Simulation summary

lithium niobite (LiNbO2) was studied in HSE06@PBE, where its calculated width of the largest electronic gap close to EF equals 2.403 eV and its calculated highest occupied to lowest unoccupied eigenvalue gap equals 2.403 eV.

Cs2SnBr2I4 [Imm2] was studied in DFT (PBEsol) (remark: doubtful: the gap is so narrow that the bands may be inverted), where its electron effective mass m* equals 0.18 m_e.

Cl substituting for Se (next to 3 In) in In3GaSe2S2 [R3m] (substituted fraction x = 1/8) was studied in PBE+D3(BJ), where its energy of substitution equals 0.27 eV.

Within DFT (r2SCAN), a neutral In antisite on the Sb site in In2AlGaAs3Sb [Pm] (32-atom cell, chemical potentials of the pure elements) is found to have an E_f of 1.35 eV.

P substituting for Si (next to 3 C and 1 Si) in Si3Ge2C3 [Cmm2] (x_P = 16.7%) was studied in DFT (PBE), where its lattice constant a equals 6.692 Å, its b lattice parameter equals 6.762 Å, its lattice parameter c equals 4.781 Å, its mean dopant–neighbour distance over the 4 closest atoms equals 1.993 Å and its volume change per atom equals -0.784 %.

Within PET-OMAD-S (machine-learned potential), AlSnN2Br [I-4m2] is found to have a lowest ω_opt(Γ) (< 0 if imaginary) of 85.03 1/cm.

Within GLLB-SC, Bi2S3 [C2/m] is found to have an orientationally averaged effective hole mass (harmonic average) of 1.559 m_e.

Within optB86b-vdW, BP [P-6m2] is found to have a mean atomic volume of 16.0 Å³ per atom. Measurements on BP (F-43m) find a volume of 11.68 Å³/atom (diffraction).

O substituting for N in a sheet of Y2BNBr2 (1 in 4) was studied in PW91, where its work function equals 4.52 eV.

Within HSE06@PBE, a (10-10)-oriented surface of PbZnSSe [P63mc] (3.4 Å thick layer) is found to have a CBM depth below vacuum of 3.58 eV.

A sheet of TiSnSe4 [P21/m] (1 layer) was studied in DFT-LDA, where its ionisation energy equals 5.71 eV.

Within DFT-LDA, Mg substituting for Ga in GaN [Cmc21] (under +1.2% of biaxial strain in the (11-20) plane, 1 in 16) is found to have an energy of substitution of 1.09 eV.